DFT results

We ran RPBE on CsCl-type YRh and found that its E_f is -0.83 eV/atom. As measured, it has a formation enthalpy of -152 kJ/mol (298 K, high temperature calorimetry).
We ran PBE on rock-salt SmTe (space group Fm-3m) (4f in valence) and found that its E_f is -1.67 eV/atom.
We ran PBE on B2 ScIr (space group Pm-3m) and found that its E_f is -1.03 eV/atom. In experiments on it, the formation enthalpy is -180 kJ/mol, or -0.93 eV per atom (give or take 0.031, by direct synthesis calorimetry).
We ran LDA on rutile IrO2 and found that its E_f is -1.17 eV/atom. Experiment gives it a formation enthalpy of -0.838 eV/atom (298 K).
When chalcanthite (CuSO4·5H2O) is calculated with r2SCAN+U+rVV10, the E_f is -1.17 eV/atom. Experimentally, it has a formation enthalpy of -2280 kJ/mol for CuSO4(H2O)5 (triclinic).
We ran optB86b-vdW on hexagonal HoMnO3 (space group P63cm) and found that its E_f is -2.87 eV/atom.
When Ca3 O6 W1 (space group P21/c) is calculated with r2SCAN+rVV10, corrected for spin-orbit coupling, the E_f is -3.10 eV/atom. In the lab, it shows a formation enthalpy of -2930 kJ/mol (298 K, thermochemical tables).
We ran HSE06, corrected for spin-orbit coupling on Ba3 Mg1 O9 Ta2 (space group P-3m1) and found that its E_f is -3.12 eV/atom.
We ran rVV10 on C15 NbCr2 and found that its E_f is -0.04 eV/atom. Experiment gives it a formation enthalpy of -5 kcal/mol (298 K).
We ran HSEsol on KEuGeS4 (space group P21) and found that its E_f is -1.23 eV/atom.
When cubic CdF2 is calculated with vdW-DF-cx, the E_f is -2.22 eV/atom. In the lab, it shows a formation enthalpy of -700.9 kJ/mol.
We ran PBE0 on Ge1 In2 Na2 Se6 (space group Cc) and found that its E_f is -0.82 eV/atom.
When Cl4 Ta1 (space group C2/m) is calculated with rVV10, the E_f is -1.51 eV/atom. As measured, it has a formation enthalpy of -705 kJ/mol (monoclinic, 298 K).
When marcasite-type OsP2 is calculated with PBEsol, the E_f is -0.60 eV/atom. Experimentally, it has a formation enthalpy of -31.5 kcal/mol (298 K).
When SrCu2O2 (space group I41/amd) is calculated with r2SCAN+D3, the E_f is -1.52 eV/atom.
We ran HSE06+D3 on NiNb2O6 (space group Pbcn) (remark: D3 may have made this false) and found that its E_f is -2.47 eV/atom.